compound & space group & system & measured & method & remark & result \\
\hline
Zr2AlC & R3m & - & - & GGA-PBEsol & - & V/N 17.0 Å³/atom \\
NaNbF6 & Fm-3m & - & - & N12 & - & lowest zone-centre optic mode frequency (negative when imaginary) 28.96 cm⁻¹ \\
Sn6Si3Ge & R3m & +0.5% uniaxial strain along [11-20] & - & MACE-MPA-0 (machine-learned potential) & - & E(ε) − E(0) 0.108 meV per atom; stress along the uniaxial loading direction (positive for tension) 0.239 GPa \\
tetragonal Al5CoLa & P4/mmm & at p = 4.5 GPa & - & r²SCAN & without LO-TO splitting & highest-frequency Γ mode without LO–TO splitting 400 cm⁻¹ \\
Li2InGaSe2Te2 & C2 & - & - & B3PW91 & - & computed smallest valence-to-conduction band gap at the same k-point 2.849 eV \\
monoclinic Zn & C2/m & - & Zn (P63/mmc): band gap = 0 eV (a metal, no gap) & HSE & - & computed energy gap 0.00 eV \\
orthorhombic Mg2BaO3 & Immm & at p = 4 GPa & - & HSE & - & computed smallest valence-to-conduction band gap at the same k-point 5.069 eV \\
trigonal Cu2ScYO4 & P-3m1 & - & - & HISS+SOC & - & computed smallest valence-to-conduction band gap at the same k-point 4.462 eV \\
γ-TiCu & P4/nmm & +1.5% biaxial strain in the (110) plane & - & r²SCAN & without LO-TO splitting & highest-frequency Γ mode without LO–TO splitting 303 cm⁻¹ \\
rhombohedral Bi2InTlS4 & R-3m & (1+1) SL & - & r²SCAN & doubtful: the gap is so narrow that the bands may be inverted & m_e* 0.15 m_e \\
hexagonal GaHf2N & P6_3/mmc & - & - & HSE & - & lowest zone-centre optic mode frequency (negative when imaginary) 59.56 cm⁻¹ \\
cubic VAlO4 & F-43m & - & - & HSE & - & computed smallest valence-to-conduction band gap at the same k-point 5.275 eV \\
tetragonal Al2Ru & I4/mmm & - & Al2Ru (orthorhombic TiSi2 type, Fddd): Debye temperature = 520 K (ceramic, from elastic constants, ultrasonic pulse echo) & GGA-PBEsol & - & C44 173.9 GPa; polycrystalline Poisson's ratio ν (Hill average) 0.210; polycrystalline longitudinal sound velocity 7.477 km/s; transverse wave speed c_T in a polycrystalline solid 4.531 km/s; Debye temperature (elastic) 623.3 K \\
CoNi2Si3P6 & C2 & - & - & GGA-PBEsol & - & density of states N(E) averaged over approximately E_F ± 0.4 eV 0.443 states/eV per atom; shear modulus (VRH average) 38.97 GPa; modulus of elasticity (Hill average) 105.4 GPa; maximum phonon frequency at Γ (simulation cell) 520.6 cm⁻¹; mixing enthalpy with respect to P-4m2 NiSiP2 and P-4m2 CoSiP2 1.707 meV per atom; polycrystalline Poisson's ratio ν (Hill average) 0.352 \\
L12 TiPd3 & Pm-3m & - & - & r²SCAN & without LO-TO splitting & highest-frequency Γ mode without LO–TO splitting 214 cm⁻¹ \\
CrMo4 & R-3m & - & - & PET-OMat-S (machine-learned potential) & without LO-TO splitting & highest-frequency Γ mode without LO–TO splitting 234 cm⁻¹ \\